Simulation summary

r2SCAN predicts that AuBaMg2Zn (I4mm) has a unit cell dimension a of 4.557 angstrom, a unit-cell edge length c of 12.29 angstrom, a crystallographic density Dx of 5.835 g/cm³, a mean nearest-neighbour distance of 2.925 angstrom and a shortest interatomic distance of 2.760 angstrom.
r2SCAN predicts that an Ir atom occupying an Al lattice site in C11b AlCr2 (substituted fraction x = 1/9) has a unit cell dimension a of 2.921 angstrom, a unit-cell edge length c of 8.680 angstrom, a ⟨d⟩ from the doped site to its 14 NNs of 2.714 angstrom and a relative variation of the volume per atom of -0.025 %.
r2SCAN predicts that a Cr atom occupying a Mn lattice site in As2MnNiSr (I-4m2) (substituted fraction x = 1/5) has a unit cell dimension a of 4.012 angstrom, a unit-cell edge length c of 12.30 angstrom, a ⟨d⟩ from the doped site to its 4 NNs of 2.412 angstrom and a relative variation of the volume per atom of -0.061 %.
PBEsol predicts that a (0001) film of CaAu3Zn3 (about 10 Å thick (on the ordered crystal's own axes)) has a unit cell dimension a of 8.278 angstrom, a mean nearest-neighbour distance of 2.597 angstrom and a thickness d from the bottommost to the topmost atom of 9.114 angstrom.
PBEsol gives Al substituting for Ir in IrMoO5 (Amm2) (1 in 4) a unit cell dimension a of 3.734 angstrom, a b of 3.844 angstrom, a unit-cell edge length c of 12.29 angstrom, a ⟨d⟩ from the doped site to its 6 NNs of 1.909 angstrom and a relative variation of the volume per atom of -1.935 %.
r2SCAN predicts that Co3Ag2Cu3 (Cm) has a unit cell dimension a of 8.998 angstrom, a b of 2.647 angstrom and a unit-cell edge length c of 8.938 angstrom.
r2SCAN gives a Bi atom occupying a Hf lattice site (3-fold site) in C4Hf8N (R-3m) (substituted fraction x = 1/16) a unit cell dimension a of 6.542 angstrom, a unit-cell edge length c of 16.08 angstrom, a ⟨d⟩ from the doped site to its 3 NNs of 2.844 angstrom and a relative variation of the volume per atom of 1.930 %.
PBEsol predicts that a (10-10)-oriented film of Ga3RhSn2Y3 (thickness t ≈ 12 Å (ordered-cell indices)) has a unit cell dimension a of 4.279 angstrom, a b of 7.156 angstrom, a mean nearest-neighbour distance of 2.740 angstrom and a thickness d from the bottommost to the topmost atom of 10.68 angstrom.
HSE06 predicts that a N atom occupying an O lattice site in B2BaBe2F2O6Zn (P-3) (with 5.56% nitrogen) has a unit cell dimension a of 4.592 angstrom, a unit-cell edge length c of 7.832 angstrom, an average distance from the dopant site to its nearest neighbor of 1.447 angstrom and a relative variation of the volume per atom of 0.826 %.
r2SCAN predicts that Cu5GeP14Si10 (Cm) has a unit cell dimension a of 12.15 angstrom, a b of 11.12 angstrom and a unit-cell edge length c of 9.028 angstrom.
r2SCAN+rVV10 gives α-SeSn a unit cell dimension a of 11.59 angstrom, a b of 4.126 angstrom and a unit-cell edge length c of 4.566 angstrom. In experiments on it, a = 11.518, b = 4.162, c = 4.444 Å (orthorhombic Pnma layered, 295 K, Pnma setting, X-ray diffraction, on the paper's own axes).
r2SCAN predicts that Sb substituting for Sn (next to 3 Ni and 3 Pd) in PdAuNiSn2 (P3m1) (1 in 12) has a unit cell dimension a of 4.382 angstrom, a unit-cell edge length c of 10.98 angstrom, a ⟨d⟩ from the doped site to its 6 NNs of 2.620 angstrom and a relative variation of the volume per atom of 0.226 %.
r2SCAN gives TlSe-type InTe2Tl a unit cell dimension a of 8.658 angstrom and a unit-cell edge length c of 7.281 angstrom. In the lab, it shows a = 8.494 Å.
r2SCAN predicts that a Ru atom occupying a Co lattice site (next to 4 Co, 2 Ir and 6 Ni) in Co6IrNi5 (Cmmm) (substituted fraction x = 1/18) has a unit cell dimension a of 3.602 angstrom, a b of 10.24 angstrom, a unit-cell edge length c of 7.268 angstrom, a ⟨d⟩ from the doped site to its 12 NNs of 2.551 angstrom and a relative variation of the volume per atom of 1.088 %.
r2SCAN predicts that MgN5Zr4 (I4/m) has a unit cell dimension a of 7.198 angstrom and a unit-cell edge length c of 4.539 angstrom.
r2SCAN predicts that RbBC4N4 (I41/a) has a unit cell dimension a of 7.127 angstrom and a unit-cell edge length c of 14.63 angstrom. When RbBC4N4 (I41/a) is measured, a = 7.135 Å (X-ray diffraction).
r2SCAN+rVV10 predicts that Sb2SnTe4 (C2/m) has a unit cell dimension a of 7.523 angstrom, a b of 4.344 angstrom, a unit-cell edge length c of 14.26 angstrom, a crystallographic density Dx of 6.318 g/cm³, a mean nearest-neighbour distance of 3.064 angstrom and a mean Te–neighbor distance (3 nearest neighbors) of 3.074 angstrom. When Sb2SnTe4 (trigonal, R-3m) is measured, the density is 6.493 g/cm³ (calculated from lattice parameters).
HSE06 predicts that a Se atom occupying an O lattice site (site 4 of 4) in Al4O7Sr (C2/c) (substituted fraction x = 1/14) has a unit cell dimension a of 13.45 angstrom, a b of 9.125 angstrom, a unit-cell edge length c of 5.642 angstrom, a ⟨d⟩ from the doped site to its 3 NNs of 2.370 angstrom and a relative variation of the volume per atom of 5.125 %.
r2SCAN predicts that Pt2PdSi4 (R-3m) has a unit cell dimension a of 3.854 angstrom, a unit-cell edge length c of 25.98 angstrom, a crystallographic density Dx of 9.077 g/cm³, a mean nearest-neighbour distance of 2.483 angstrom and a shortest interatomic distance of 2.402 angstrom.
PBEsol gives MnFe4Pd2Ni (P4/mmm) a unit cell dimension a of 2.625 angstrom, a unit-cell edge length c of 14.35 angstrom, a crystallographic density Dx of 9.234 g/cm³, a mean nearest-neighbour distance of 2.546 angstrom and a mean Mn–neighbor distance (12 nearest neighbors) of 2.578 angstrom.
PBEsol gives a Ta atom occupying a Sc lattice site (next to 8 Sc and 4 Y) in Sc3Y2 (I4/mmm) (substituted fraction x = 1/15) a unit cell dimension a of 3.344 angstrom, a unit-cell edge length c of 23.20 angstrom, a ⟨d⟩ from the doped site to its 12 NNs of 3.188 angstrom and a relative variation of the volume per atom of -1.725 %.
r2SCAN+D3(BJ) gives HfS2SnTe2 (P3m1) a unit cell dimension a of 3.824 angstrom and a unit-cell edge length c of 25.51 angstrom.
r2SCAN gives Ag2Au4Cd3 (C2/m) a unit cell dimension a of 9.584 angstrom, a b of 3.020 angstrom, a unit-cell edge length c of 11.90 angstrom, a crystallographic density Dx of 13.25 g/cm³, a mean nearest-neighbour distance of 2.836 angstrom and a β angle of the conventional unit cell of 102.8 °.
r2SCAN+D3(BJ) gives a Pb atom occupying a Ta lattice site in S2Ta (R-3m) (substituted fraction x = 1/8) a unit cell dimension a of 3.491 angstrom, a unit-cell edge length c of 35.38 angstrom, a ⟨d⟩ from the doped site to its 6 NNs of 2.655 angstrom and a relative variation of the volume per atom of 5.838 %.
r2SCAN gives a Zn atom occupying an Al lattice site in Al4Co3Pt (P4/mmm) (substituted fraction x = 1/16) a unit cell dimension a of 3.993 angstrom, a unit-cell edge length c of 6.059 angstrom, a ⟨d⟩ from the doped site to its 13 NNs of 2.638 angstrom and a relative variation of the volume per atom of -0.059 %.
r2SCAN gives a Cd atom occupying an In lattice site in In3La3Rh2 (P31m) (substituted fraction x = 1/9) a unit cell dimension a of 7.719 angstrom, a unit-cell edge length c of 3.973 angstrom, a ⟨d⟩ from the doped site to its 10 NNs of 3.280 angstrom and a relative variation of the volume per atom of -0.238 %.
PBEsol gives Co6Fe5Si (Immm) a unit cell dimension a of 3.933 angstrom, a b of 5.605 angstrom, a unit-cell edge length c of 11.81 angstrom, a crystallographic density Dx of 8.426 g/cm³, a mean nearest-neighbour distance of 2.400 angstrom and a shortest interatomic distance of 2.389 angstrom.
r2SCAN predicts that a Cd atom occupying a Zn lattice site in InPt2SrZn (I-4m2) (substituted fraction x = 1/5) has a unit cell dimension a of 4.294 angstrom, a unit-cell edge length c of 11.75 angstrom, a ⟨d⟩ from the doped site to its 8 NNs of 2.924 angstrom and a relative variation of the volume per atom of 1.295 %.
r2SCAN gives an Au atom occupying a Pd lattice site in BaCa3Pd (I4mm) (substituted fraction x = 1/5) a unit cell dimension a of 5.811 angstrom, a unit-cell edge length c of 11.93 angstrom, a ⟨d⟩ from the doped site to its 6 NNs of 2.984 angstrom and a relative variation of the volume per atom of 0.977 %.
r2SCAN predicts that Mg2La8In (C2/m) has a unit cell dimension a of 17.31 angstrom, a b of 5.616 angstrom, a unit-cell edge length c of 9.073 angstrom, a crystallographic density Dx of 5.602 g/cm³, a mean nearest-neighbour distance of 3.376 angstrom and a β angle of the conventional unit cell of 121.0 °.
PBEsol predicts that a Zn atom occupying a Pt lattice site in AuCrPt2 (P4/mmm) (substituted fraction x = 1/16) has a unit cell dimension a of 3.932 angstrom, a unit-cell edge length c of 3.876 angstrom, a ⟨d⟩ from the doped site to its 12 NNs of 2.758 angstrom and a relative variation of the volume per atom of -0.056 %.
r2SCAN gives a Si atom occupying a Ga lattice site in Al2B2GaN5 (Imm2) (substituted fraction x = 1/5) (remark: doubtful: the cells may differ in a second way, such as a distortion that only some of them made, so their differences needn't come from the stated change) a unit cell dimension a of 2.935 angstrom, a unit-cell edge length c of 4.169 angstrom, a ⟨d⟩ from the doped site to its 4 NNs of 1.753 angstrom and a relative variation of the volume per atom of 1.062 %.